Benchmark for Sr6(BP4O16)(PO4) (I-4c2)

Density: expt.: 3.683 g/cm³ (tetragonal, X-ray density); 3.691 g/cm³ (tetragonal, powder, X-ray density) | calculated: r2SCAN 3.69 g/cm³
Volume: expt.: 14.22 Å³/atom (298 K, diffraction) | calculated: r2SCAN 14.23 Å³/atom